{"formula": "AcKSe2", "sg": "R-3m", "case": "-3% biaxial strain in the (0001) plane, other dimensions held", "xc": "GGA-PBEsol", "static dielectric constant": 11.2}
{"formula": "BaPtTe", "sg": "P-6m2", "xc": "r²SCAN", "formation energy [eV per atom]": -1.30}
{"formula": "MnCdZnO3", "sg": "P-3m1", "xc": "PBEsol+DMFT", "remark": "not the ground state", "largest lasting moment of a d shell in the paramagnet [μB]": 4.847, "largest instantaneous moment of a d shell [μB]": 4.862}
{"formula": "CuCdGaS3", "sg": "Cm", "case": "-3% biaxial strain in the (001) plane", "xc": "r²SCAN", "lowest optical phonon at the zone centre (negative if imaginary) [cm⁻¹]": 53.72}
{"formula": "At₄CdZn", "sg": "P222₁", "case": "sheared by +5.4% between the [010] and [001] axes", "xc": "HSEsol", "calculated band gap [eV]": 2.52}
{"formula": "Li3Sn", "sg": "Fm-3m", "case": "at 3 GPa", "xc": "GGA-PBEsol", "density of states within about 0.2 eV of the Fermi level [states/eV per atom]": 0.295, "mean Fermi velocity [10⁵ m/s]": 8.648}
{"formula": "CaMoO₆Pb₂", "sg": "C2/m", "xc": "optB86b-vdW", "remark": "doubtful: it includes the strain energy of another functional's geometry", "formation energy [eV per atom]": -2.11}
{"formula": "KGeO6I", "sg": "P312", "xc": "MS0", "electron effective mass [electron masses]": 0.62}
{"formula": "AgAs₂Ba₂Cu", "sg": "P6̄m2", "xc": "DFT-LDA", "density of states within about 0.2 eV of the Fermi level [states/eV per atom]": 0.070}
{"formula": "Ba₂Mn₂O₈Sr", "sg": "R3̄m", "xc": "PET-OMat-S (machine-learned potential)", "volume [Å³ per atom]": 15.7}
{"formula": "Ge₄HfTa₄Ti₂Zr", "sg": "Amm2", "case": "4 GPa", "xc": "rev-vdW-DF2", "density of states within about 0.4 eV of the Fermi level [states/eV per atom]": 0.548}
{"formula": "LuS₄V", "sg": "C2/c", "case": "cell parameters taken from LuNbS₄", "xc": "r²SCAN+SOC", "remark": "doubtful: the gap is so narrow that the bands may be crossed or inverted", "calculated smallest direct gap [eV]": 0.265}
{"formula": "BNTa₄", "sg": "I4̄m2", "xc": "r²SCAN", "volume [Å³ per atom]": 14.1}
{"formula": "KAlSbH", "sg": "R3m", "xc": "r²SCAN", "volume [Å³ per atom]": 26.2}
{"formula": "Mg₄PbSeTe₄", "sg": "I4/mmm", "case": "6 GPa", "xc": "HISS+SOC", "calculated band gap [eV]": 0.93}
{"formula": "HfN₃NbTi", "sg": "I4mm", "xc": "SevenNet-0 (machine-learned potential)", "formation energy [eV per atom]": -1.54}
{"formula": "Sc₂SiTe", "sg": "R3m", "case": "cell parameters taken from Sc₂GeTe", "xc": "GGA-PBEsol", "phonon-limited resistivity at 300 K [μΩ cm]": 32.3}
{"formula": "AuNiSrZn₂", "sg": "Cmcm", "xc": "HSE", "volume [Å³ per atom]": 19.9}
{"formula": "Ag₂AlCu", "sg": "Imm2", "xc": "rSCAN", "remark": "doubtful: it includes the strain energy of another functional's geometry", "formation energy [eV per atom]": -0.03}
{"formula": "CHf₂N₂Ti₂", "sg": "Imm2", "xc": "MACE-MPA-0 (machine-learned potential)", "remark": "without LO-TO splitting", "highest zone-center phonon [cm⁻¹]": 549}
{"formula": "BaGa₂Pt₂Sr", "sg": "P3̄m1", "xc": "DFT-LDA", "remark": "doubtful: it relaxed to a cell whose proportions differ from the given one's by over 8%", "volume [Å³ per atom]": 23.6}
{"formula": "BSiGeP", "sg": "Cc", "xc": "MACE-MPA-0 (machine-learned potential)", "volume [Å³ per atom]": 15.9}
{"formula": "GePtTi", "sg": "P6̄2m", "xc": "PET-MAD-S 1.6 (machine-learned potential)", "remark": "without LO-TO splitting", "highest zone-center phonon [cm⁻¹]": 277}
{"formula": "delta-AuSn", "sg": "P63/mmc", "case": "-0.5% uniaxial strain along [11-20]", "xc": "HSE", "remark": "doubtful: differences from other cells or methods may come from unequal k-meshes, smearings or other settings", "energy relative to the unstrained cell [meV/atom]": 0.141, "uniaxial stress, positive in tension [GPa]": -0.379}
{"formula": "AlAs₄GaIn₄Sb₂", "sg": "P1", "xc": "PET-OMAD-S (machine-learned potential)", "volume [Å³ per atom]": 28.2}
{"formula": "BiSBr", "sg": "P21/m", "case": "+1.6% biaxial strain in the (100) plane", "xc": "SCAN+rVV10", "volume [Å³ per atom]": 30.4, "measured": "unstrained BiSBr (Pnma): volume 26.00 Å³/atom (diffraction)"}
{"formula": "HILu", "sg": "R3̄m", "xc": "rVV10", "bulk modulus [GPa]": 35}
{"formula": "LiMgNaTe₂", "sg": "P3m1", "xc": "TASK", "hole mass (harmonic mean over directions) [m_e]": 0.818}
{"formula": "LaNi₂P₂", "sg": "I4/mmm", "case": "(001) biaxial strain, ε = +2%", "xc": "PET-MAD-S 1.6 (machine-learned potential)", "remark": "doubtful: it relaxed to a cell whose proportions differ from the given one's by over 8%", "energy relative to the unstrained cell [meV/atom]": 6.420, "mean in-plane stress, positive in tension [GPa]": 3.068}
{"formula": "SSe₄Zn₅", "sg": "I4̄m2", "xc": "DFT-LDA", "volume [Å³ per atom]": 21.2}
{"formula": "Be2Zn2Se3Te", "sg": "R3m", "xc": "PET-OMAD-S (machine-learned potential)", "lowest optical phonon at the zone centre (negative if imaginary) [cm⁻¹]": 37.12}
{"formula": "CoFe₂Ir₆Zr₃", "sg": "C2/m", "xc": "LDA (VWN)", "remark": "doubtful: it includes the strain energy of another functional's geometry", "energy of mixing from ZrIr2Co and ZrIr2Fe in the P4/mmm structure [meV/atom]": 0.055}